DFT results

At the HSEsol level, Sn7Si [R3m] (+1.5% biaxial strain parallel to (11-20)) shows a volume of 32.8 Å^3/atom.
At the r2SCAN meta-GGA level, Cs2SrCdCl6 [Fm-3m] (-0.8% biaxial strain parallel to (110)) shows a volume of 32.2 Å^3/atom.
According to HSE06 hybrid DFT, Ta4GeSn3 [Cmmm] has a volume of 19.0 Å^3/atom.
According to DFT (PBEsol), Cu3Au-type Ni3In has a volume of 12.5 Å^3/atom.
According to DFT (PBEsol), Zn4GeSe5 [I4] has a volume of 20.0 Å^3/atom.
According to optB88-vdW, VTa2 [P-3m1] has a volume of 16.7 Å^3/atom.
At the HSE06 hybrid DFT level, Ga2STe2 [I41md] shows a volume of 34.6 Å^3/atom.
At the AM05 level, MoZn [P21/m] shows a volume of 14.4 Å^3/atom.
At the DFT (PBEsol) level, BaCaMgTe3 [Cmcm] (-1.5% biaxial strain in the (100) plane) shows a volume of 32.4 Å^3/atom.
At the r2SCAN meta-GGA level, BaRh2GeAs [Fmm2] shows a volume of 21.6 Å^3/atom.
According to DFT (PBEsol), HfAgIn [P63/mmc] has a volume of 19.5 Å^3/atom.
At the GFN1-xTB (tight binding) level, InAl3As4 [P-43m] shows a volume of 22.6 Å^3/atom.
According to DFT (PBEsol), Ge9C [R3m] (-0.8% uniaxial deformation along [0001]) has a volume of 20.6 Å^3/atom.
At the PET-MAD-S 1.6 (machine-learned potential) level, PbSe2 [I4/mcm] (+1.5% biaxial strain parallel to (001)) shows a volume of 27.8 Å^3/atom.
According to DFT (PBEsol), La2Zn2AsSbO2 [P4mm] has a volume of 19.5 Å^3/atom.
According to HSE06 hybrid DFT, K4H2ClBr [P2/m] has a volume of 29.0 Å^3/atom.
At the r²SCAN+D3(BJ) level, TaPt2SSe5 [P3m1] shows a volume of 21.4 Å^3/atom.
According to PET-MAD-S 1.6 (machine-learned potential), TiZrSn2Sb2 [P4mm] has a volume of 23.0 Å^3/atom.
According to r²SCAN+D3(BJ), α-N [Pa-3] (under an applied pressure of 3 GPa) has a volume of 15.4 Å^3/atom.
According to r2SCAN meta-GGA, SrCd4 [I4/mmm] has a volume of 26.7 Å^3/atom.
At the PET-OMAD-S (machine-learned potential) level, NbTaMo4 [Cmm2] shows a volume of 16.0 Å^3/atom.
At the vdW-DF-cx level, Ta3Ir2NiZnAl2 [Amm2] shows a volume of 15.0 Å^3/atom.
At the MACE-MPA-0 (machine-learned potential) level, CoB [Pnma] shows a volume of 7.8 Å^3/atom. In experiments on it, the volume is 7.86 Å³/atom (diffraction).
At the DFT (PBEsol) level, Al5PSb4 [I-4] (+1.2% biaxial strain in the (001) plane) shows a volume of 27.6 Å^3/atom.
At the HSEsol level, V8Rh [I4/mmm] (+1.2% uniaxial strain along [001]) shows a volume of 12.7 Å^3/atom.
According to optB88-vdW, GaPSe4 [P-42c] has a volume of 28.6 Å^3/atom.
According to r2SCAN meta-GGA, Y4BiAsO4 [Cmmm] has a volume of 19.2 Å^3/atom.
According to r²SCAN+SOC, Ga3AlSb2PN [Pm] has a volume of 20.9 Å^3/atom.
At the r²SCAN+rVV10 level, Sn3NO4F3 [R3] shows a volume of 16.5 Å^3/atom.
At the DFT-LDA level, Pb3Ge7 [R3m] shows a volume of 25.8 Å^3/atom.
At the DFT (PBEsol) level, ScSnN [P-6m2] shows a volume of 16.9 Å^3/atom.
According to Stillinger-Weber (force field), CdHg2ZnTe4 [Pm] has a volume of 32.3 Å^3/atom.